Calculations on a V_Bi[0] center in zinc-blende gallium bismuthide (space group F4̄3m) (32-site supercell, μ_Ga at the Ga-rich limit) with GGA-PBEsol yield a defect formation enthalpy ΔHf of 2.27 eV.
Calculations on C14 ZrMn2 (space group P63/mmc) with PET-OMat-S (machine-learned potential) yield a formation energy per atom of -0.24 eV per atom. Experimentally, ZrMn2 (P63/mmc) has a formation enthalpy of -66.6 kJ/mol (high-temperature drop calorimetry).
Calculations on a Si_Co[0] center in rhombohedral NiCoSi₄ (space group R3̄m) (supercell size: 24 atoms, reference: pure elements) with LDA yield a defect formation enthalpy ΔHf of 3.80 eV.
Calculations on a V_Cl[0] center in trigonal ZrPCl (space group P3m1) (+2.4% biaxial strain in the (0001) plane, 27-atom supercell) with optB88-vdW (remark: doubtful: the moment doesn't fit the electron count, so bands are partly filled on this k-mesh) yield a calculated maximum gap around the Fermi energy of 1.196 eV and a calculated E_gap (HOMO-LUMO) of 0.000 eV.
With GGA-PBE, we obtain for a (010)-oriented surface of orthorhombic Ge₂N₂O (space group Cmc2₁) (5.8 Å thin film) a mean nearest-neighbour (NN) spacing of 1.774 Å, a film thickness measured between the outermost atomic centers of 4.382 Å and a shortest interatomic distance d_min of 1.739 Å.
With optB86b-vdW, we obtain for an Alᵢ[0] center in rhombohedral aluminum sulfide (Al₂S₃) (space group R3̄c) (30-atom supercell) (remark: doubtful) a net μ_spin per cell of 0.000 μB and a largest single-site spin moment (m_max) of 0.000 μB.
Calculations on S substituting for N in Ge3N4 (space group I-43d) (1 in 16) with GGA-PBEsol yield an energy of substitution of 2.51 eV.
Calculations on a (010)-oriented surface of orthorhombic ordered Ge₀.₅Si₀.₅O₂ (space group Cmmm) (12.3 Å thin film) with GGA-PBEsol yield a valence band maximum below the vacuum level of 7.81 eV.
Calculations on a (100)-oriented surface of tetragonal Ga₃In₂PAs₄ (space group I4̄m2) (4.1 Å thin film) with GGA-PBEsol yield an electron affinity (EA) of 3.88 eV.
Calculations on a (101̄0)-oriented surface of stage-1 LiC₆ (3.7 Å thin film) with GGA-PBEsol yield a DOS near EF (about ±0.2 eV) of 0.183 states/eV per atom.
Calculations on the (001) surface of MnTe2 (space group Pa-3) (12.8 Å film) with GGA-PBE yield a mean nearest-neighbour (NN) spacing of 2.713 Å, a film thickness measured between the outermost atomic centers of 11.88 Å and a shortest interatomic distance d_min of 2.679 Å.
With GGA-PBEsol, we obtain for the (010) surface of In4GaAlN6 (space group Cm) (5.1 Å film) a valence band maximum below the vacuum level of 4.92 eV.
Calculations on a (100)-oriented surface of monoclinic VCsAs₂Te₇ (space group C2) (10.6 Å thin film) with GGA-PBE yield a magnetic moment of 0.09 μ_B/atom.
With GGA-PBEsol, we obtain for a (110)-oriented surface of CaF2-type nickel disilicide (11.4 Å thin film) an E_vac − EF of 4.68 eV. Experiment gives NiSi2 (Fm-3m) a work function of 5.03 eV.
Calculations on tetragonal Sn₄CaSrBa₂O₁₂ (space group I4/mmm) with rigid-ion Morse (force field) yield a compression modulus of 155 GPa.
With LDA, we obtain for a (100)-oriented surface of titanium dioxide-II (space group Pbcn) (4.5 Å thin film) a mean nearest-neighbour (NN) spacing of 1.781 Å, a film thickness measured between the outermost atomic centers of 4.298 Å and a shortest interatomic distance d_min of 1.769 Å.
Calculations on a (010)-oriented surface of orthorhombic VTiSi₄ (space group Amm2) (5.2 Å thin film) with PET-OMat-S (machine-learned potential) yield a surface energy per unit area of 1.92 J/m².
Calculations on a (100)-oriented surface of cristobalite-type aluminum phosphate (space group I4̄) (7.6 Å thin film) with PBE0@PBE yield a valence band maximum below the vacuum level of 10.16 eV.
With LDA, we obtain for a (100)-oriented surface of tetragonal TiGeSb (space group P4/nmm) (7.4 Å thin film) a DOS near EF (about ±0.2 eV) of 0.753 states/eV per atom.
With r²SCAN, we obtain for the (010) surface of TaW3Mo (space group Fmm2) (6.7 Å film) a surface energy per unit area of 3.34 J/m².
Calculations on a Ga_Si center (site 2 of 2) in α-silicon nitride (space group P31c) (substituted fraction x = 1/12) with GGA-PBE yield a cell length a of 7.903 Å, a c of 5.664 Å, an average distance from the impurity site to the 4 nearest atoms of 1.892 Å and a change in average atomic volume of 2.425 %.
Calculations on an As_Se center (site 2 of 3) in trigonal MoTaSSe₃ (space group P3m1) (substituted fraction x = 1/12) with PBE+D3(BJ) yield an energy of substitution of 1.29 eV.
Calculations on anhydrite (calcium sulfate) (space group Cmcm) with HSE06@PBE yield a calculated electronic band gap of 8.13 eV.
Calculations on trigonal Al₂Ti₈C₃N₃ (space group P3m1) with GGA-PBE yield a DOS near EF (about ±0.4 eV) of 0.434 states/eV per atom.